Formula; Space group; Case; measured; Method; Remark; Result
MgZn7Si4; P-43m, #215; -; -; r2SCAN+D4; -; volume per atom 17 Å³/atom
PtGa; P63/mmc, #194; fixed PtSn cell; -; r²SCAN; -; "density of states N(E) averaged over approximately E_F ± 0.2 eV 0.320 states/eV per atom; average v_F 8.236 10⁵ m/s; Drude plasma energy ħω_p averaged over directions 6.054 eV; in-plane Drude plasma frequency 6.580 eV; intraband plasma energy for polarisation parallel to the c axis 4.834 eV; direction-averaged resistivity scaling figure of merit (ρ_0λ) 13.40 10⁻¹⁶ Ω m²"
half-Heusler ScPtSn; -; -; ScPtSn (P-62c): volume = 19.13 Å³/atom (diffraction); mBEEF; -; volume per atom 21 Å³/atom
Sr2P2O7; C2/m; -; -; BEEF-vdW; -; formation enthalpy -2.8 eV/atom
Zn3Ga2Se6; R3, #146; -1% axial strain in the [0001] direction; -; LDA; -; "energy relative to the unstrained structure 0.844 meV per atom; axial stress under uniaxial loading (tensile positive) -1.079 GPa"
orthorhombic CuGeO3; -; +1% biaxial strain in (001), no Poisson relaxation; -; r2SCAN+D3(BJ); not the ground state; "avg. NN distance r_NN 1.791 Å; shortest Cu–X distance (X in the first shell) 1.939 Å; longest Cu bond length in the first coordination shell 1.939 Å"
Li3AgCl4; R3m; -; -; PBEsol; -; electron effective mass 0.60 mₑ
RuPtP; F-43m, #216; -; -; MS0; -; "density of states N(E) averaged over approximately E_F ± 0.2 eV 0.307 states/eV per atom; average v_F 9.404 10⁵ m/s"
YGaN2; I-42d; -; -; r²SCAN; -; "unit-cell edge length a 5.459 Å; c-axis lattice parameter 7.138 Å; ρ_calc 5.828 g cm⁻³; avg. NN distance r_NN 2.052 Å"
Ag4Au4Ge; I4/mmm, #139; -; -; MACE-MPA-0 (machine-learned potential); -; "modulus of rigidity (Hill average) 17.58 GPa; Young's modulus (Voigt–Reuss–Hill average) 49.65 GPa; elastic constant C11 134.2 GPa; elastic constant C12 67.20 GPa; elastic constant C13 84.33 GPa; elastic constant C33 109.4 GPa"
PtCu2; P-3m1, #164; -; -; CHGNet 0.3.0 (machine-learned potential); -; wavenumber of the lowest-lying optical phonon at the Brillouin zone centre (negative if imaginary) 68.71 cm-1
CuPd2Sn; Fm-3m, #225; -; -; PBEsol+D3(BJ)-ATM; -; "density of states N(E) averaged over approximately E_F ± 0.2 eV 0.378 states/eV per atom; average v_F 9.203 10⁵ m/s"
ZrIrPtZn; I-4m2, #119; -; -; r2SCAN+D3(BJ); -; formation enthalpy -0.9 eV/atom
Rb4SiCN4; C2/m, #12; -; -; PBEsol; without LO-TO splitting; highest phonon wavenumber at q = 0 (without LO–TO splitting) 1939 cm-1
Ce2Co2Si3Ge3; C2, #5; -; -; HSE06; -; "density of states N(E) averaged over approximately E_F ± 0.4 eV 0.456 states/eV per atom; ΔH_mix relative to CeCoGe3 (I4mm) and CeCoSi3 (I4mm) 5.742 meV per atom"
BaTa2Se6; P-31m; -; -; HSE06; -; wavenumber of the lowest-lying optical phonon at the Brillouin zone centre (negative if imaginary) -56.78 cm-1
Au2ZnSiS4; Pmn21, #31; -; -; r2SCAN+rVV10; -; volume per atom 20 Å³/atom
Ga3BP4; R3m, #160; -; -; AM05; doubtful: it includes the strain energy of another functional's geometry; formation enthalpy -0.2 eV/atom
TiPdAu; I4mm, #107; -; -; MACE-MPA-0 (machine-learned potential); -; "elastic constant C44 70.35 GPa; Poisson's ratio (Voigt–Reuss–Hill average) 0.326"
Pb5STe4; C2/m, #12; -; -; PBEsol; -; "modulus of rigidity (Hill average) 27.17 GPa; Young's modulus (Voigt–Reuss–Hill average) 68.33 GPa; Poisson's ratio (Voigt–Reuss–Hill average) 0.257; isotropic aggregate V_P 3.171 km/s; transverse acoustic velocity v_T in polycrystalline form 1.813 km/s"
MgLuScIn; F-43m, #216; -; -; r²SCAN; -; volume per atom 23 Å³/atom
AlIn3NP3; Cm; +1.2% shear strain between [100] and [010]; -; PET-MAD-S 1.6 (machine-learned potential); -; wavenumber of the lowest-lying optical phonon at the Brillouin zone centre (negative if imaginary) 60.11 cm-1
CsKS; F-43m, #216; -; -; PBEsol; -; electron effective mass 0.35 mₑ
NiAs-type MgTe; P63/mmc; +3% biaxial strain in the (11-20) plane; -; AM05; without LO-TO splitting; highest phonon wavenumber at q = 0 (without LO–TO splitting) 289 cm-1
Pt6SnPb5; R32, #155; -2.25% biaxial strain in (0001), no Poisson relaxation; -; r²SCAN; -; "avg. NN distance r_NN 2.737 Å; shortest Pb–X distance (X in the first shell) 2.746 Å; longest Pb bond length in the first coordination shell 2.851 Å"
In2S3; C2/m, #12; +3% biaxial strain in (001), no Poisson relaxation; unstrained In2S3 (β, I41/amd): smallest direct gap = 2.03 eV (300 K, optical); HSE06; -; calculated lowest direct band-gap energy E_dir 1.896 eV
Ti3Cu4; I4/mmm, #139; biaxial ε_∥ = +2%, (001) plane; unstrained Ti3Cu4 (I4/mmm): volume = 13.86 Å³/atom (diffraction); EAM (force field); -; volume per atom 15 Å³/atom
YCoSi; P4/nmm, #129; -; -; SOGGA; -; magnetic moment 0.0 Bohr magnetons per atom
AlScZr2; P4mm, #99; -; -; RPA@r2SCAN; -; formation enthalpy -0.2 eV/atom
Nb3Se2Te4; P3m1, #156; at 2 GPa; -; LDA; -; density of states N(E) averaged over approximately E_F ± 0.2 eV 0.963 states/eV per atom
CaPtSiN; P4/nmm, #129; -; -; r²SCAN; -; density of states N(E) averaged over approximately E_F ± 0.2 eV 0.187 states/eV per atom
Y2Pd2CdHgGe4; C222, #21; -; -; HSE06; -; volume per atom 20 Å³/atom